Simulation summary

With r2SCAN meta-GGA, we obtain for Zr6CoSn2 (P-62m) a modulus of elasticity in shear of 58 GPa and an elastic modulus of 149 GPa.
Calculations on TiNb₂B₄ (Immm, no. 71) with GGA-PBE yield a modulus of elasticity in shear of 216 GPa and an elastic modulus of 508 GPa.
With r2SCAN meta-GGA, we obtain for chalcopyrite LiGaTe₂ a modulus of elasticity in shear of 15 GPa and an elastic modulus of 38 GPa.
Calculations on WOCl₂ (C2/m, no. 12) with r2SCAN+rVV10 yield a modulus of elasticity in shear of 41 GPa and an elastic modulus of 99 GPa.
Calculations on Ca₃Tm₂S₅ (R3̄m, no. 166) with GGA-PBE yield a modulus of elasticity in shear of 48 GPa and an elastic modulus of 118 GPa.
With r2SCAN+rVV10, we obtain for CsAg₃HgTe₃ (Cmme, no. 67) a modulus of elasticity in shear of 5 GPa and an elastic modulus of 14 GPa.
Calculations on zircon-type HfSiO₄ with GGA-PBE yield a modulus of elasticity in shear of 103.4 GPa and an elastic modulus of 267 GPa. In experiments on it, the Young's modulus is 297 GPa (powder, nanoindentation).
Calculations on CrNiAs (P-62m) with r2SCAN+rVV10 yield a modulus of elasticity in shear of 71 GPa and an elastic modulus of 182 GPa.